r2SCAN+rVV10 predicts that HfCs2OSe2 in Cmcm, No. 63 has a V/N of 32.3 Å3/atom. r2SCAN gives SrLaTc4Si4 in P4/mmm a ΔH_f of -0.53 eV/atom. r2SCAN predicts that PbIn2TlBa in I-4m2, No. 119 has a frequency of the highest optical mode at q = 0 neglecting LO–TO splitting of 158 cm-1, a wavenumber of the softest optical phonon of 35 cm-1 and a Ba vibrational wavenumber (in phase with its own images) of 49 cm-1. r2SCAN+rVV10 gives TiCaN2 in P63/mmc, No. 194 a V/N of 11.4 Å3/atom. Measurements on TiCaN2 (Pmmn) find a volume of 13.41 Å³/atom (293 K, diffraction). r2SCAN+rVV10 gives In4Te4SeS in P1 a magnetic moment of 0.00 μB/atom. r2SCAN+D4 gives beta-ZrNI a ΔH_f of -1.65 eV/atom. r2SCAN gives NbNaN2 in P21/c, No. 14 a theoretical density of 4.85 g/cm3, an energy above the convex hull of competing phases of -150 meV per atom and a cohesive energy per atom of 5.27 eV/atom. r2SCAN+rVV10 gives Hg4H2ClF2 in P-1, No. 2 a theoretical density of 8.32 g/cm3, a cohesive energy per atom of 2.03 eV/atom and a density of states at the Fermi energy of 0.08 per eV per atom. PBEsol, harmonic predicts that HfTiOs2 in P4/mmm has a minimum PBEsol ω_opt at Γ (< 0 if imaginary) of 133 cm-1, a PBEsol maximum zone-center phonon frequency without the nonanalytic term of 345 cm-1, a min ω_ph(q) over cell-doubling q (PBEsol, < 0 if imaginary) of 63 cm-1, a most negative phonon frequency (PBEsol, 0 if no imaginary modes) of 0 cm-1, a PBEsol highest phonon frequency ω_max of 345 cm-1 and an average phonon wavenumber in GGA-PBEsol of 176 cm-1. HSE06 with spin-orbit coupling predicts that TlVS3 in Cmc21 has a ΔE_g (smallest vertical gap minus band gap, HSE06 with SOC) of 0.00 eV and an E_g(HSE06) − E_g(HSE06+SOC) of 0.01 eV. r2SCAN predicts that Li3Sb in Fm-3m has a V/N of 17.5 Å3/atom. When it is measured, the volume is 17.64 Å³/atom (diffraction). PBEsol gives PdCoAs in P4/nmm, No. 129 a bulk resistivity at room temperature of 21.2 micro-ohm cm.